First-principles data

HfO2 (P42/nmc), (100) surface, 3.6 Å film
functional: DFT (r2SCAN)
calculated min. direct gap: 4.526 eV
observed: bulk HfO2 (monoclinic, P21/c): smallest direct gap 5.61 eV (powder, 300 K, diffuse reflectance)

BaMgC₂O₆ (R3̄m), (112̄0) surface, 10.1 Å film
functional: HSE06@PBE
calculated min. direct gap: 5.987 eV

4H-cadmium iodide, 2D sheet, 3 layers
functional: LDA (VWN)
calculated min. direct gap: 2.244 eV
observed: CdI2 (P63mc): smallest direct gap 3.8 eV (at an unstated temperature, by optical reflectivity, on a single crystal)

ordered Hf₀.₅Zr₀.₅O₂ (P2₁/m), (010) surface, 5.4 Å film
functional: DFT-PBEsol
calculated min. direct gap: 3.028 eV